* rhombohedral RbBe2BO3F2 in #155: PET-OMAD-S (machine-learned potential) atomic volume 13 Å³/atom [expt.: volume = 12.53 Å³/atom (293 K, diffraction)]
* rhombohedral Ag6Au2Te3Se in #146: DFT (PBEsol) atomic volume 23 Å³/atom
* Ge5S2Se3 in I4/mmm: HSE06 hybrid DFT atomic volume 22 Å³/atom
* Zr8Fe3Ni in P422: r2SCAN meta-GGA atomic volume 19 Å³/atom
* tetragonal Zn2GeSiSb4 in #82: mBEEF atomic volume 28 Å³/atom
* monoclinic SrCa2Tl2As4 in #12: PET-OMat-S (machine-learned potential) atomic volume 31 Å³/atom
* orthorhombic PNSe in #24: MACE-MPA-0 (machine-learned potential) atomic volume 20 Å³/atom
* vanadium aluminium carbide MAX phase, (11-20) biaxial strain, ε = -0.5%: MACE-MPA-0 (machine-learned potential) atomic volume 12 Å³/atom